Simulation summary

Ir2ZrGe (Cmcm) was studied in r2SCAN, where its V/N equals 16.2 A^3/atom.
Ce2SiO4Se (Pbcm) was studied in r2SCAN+U, where its elastic constant C44 equals 51.6 GPa, its elastic constant C55 equals 45.0 GPa and its elastic constant C66 equals 45.6 GPa.
cubic Sr2Si was studied in r2SCAN, where its V/N equals 37.0 A^3/atom. In experiments on Sr2Si (Pnma), the volume is 33.35 Å³/atom (diffraction).
Within r2SCAN, Sr2PtAuAl4 (Amm2) is found to have a Fermi-level density of states of 0.43 per eV per atom.